DFT results

tantalum pentoxide (Ta2O5) in Pmmn (uniaxial strain ε = +1.5% along [010]) was studied in DFT-r2SCAN, where its average volume per atom equals 13.9 Å3/atom. In the lab, unstrained Ta2O5 (Pmmm) shows a volume of 12.73 Å³/atom (diffraction).

Within DFT (LDA), InHS in P-1 is found to have an average volume per atom of 20.1 Å3/atom.

CaMgAu2 in P4/mmm was studied in DFT-HSE06, where its average volume per atom equals 21.0 Å3/atom.

Within PET-OMat-S (machine-learned potential), CdMgSSe in Cm is found to have an average volume per atom of 26.4 Å3/atom.

Within vdW-DF3-opt2, AlBNP in P3m1 (+0.75% equibiaxial strain in (0001)) is found to have an average volume per atom of 11.7 Å3/atom.

Within PET-OMAD-S+D3(BJ) (machine-learned potential), NaPtPS4 in I4/mcm is found to have an average volume per atom of 20.9 Å3/atom.

Within DFT-PBEsol, VPtGe in P21/m (+1.5% equibiaxial strain in (100)) is found to have an average volume per atom of 14.4 Å3/atom.

Within DFT-PBEsol, Ca4Pt in Pm-3m is found to have an average volume per atom of 34.9 Å3/atom.

CsCuC2 in P4/mmm was studied in B3PW91, where its average volume per atom equals 29.3 Å3/atom.

Within PET-OMAD-S (machine-learned potential), spinel magnesium orthogermanate is found to have an average volume per atom of 10.1 Å3/atom. When it is measured, the volume is 10.01 Å³/atom (diffraction).

MoSi2-type AlAu2 was studied in MS-PBEl, where its average volume per atom equals 16.2 Å3/atom.

InAl2PAs2 in Immm was studied in HISS+SOC, where its average volume per atom equals 18.6 Å3/atom.

Within DFT-HSE06, MoCoRh5Pb in Pmmm is found to have an average volume per atom of 14.2 Å3/atom.

Within DFT-HSE06, Na2GeBr4 in Cmmm is found to have an average volume per atom of 30.4 Å3/atom.

Ca4PAsI2 in P2/m was studied in DFT-r2SCAN, where its average volume per atom equals 30.4 Å3/atom.

Within DFT-r2SCAN, Li4Mg2Cd2BiSb3 in Fmm2 is found to have an average volume per atom of 25.0 Å3/atom.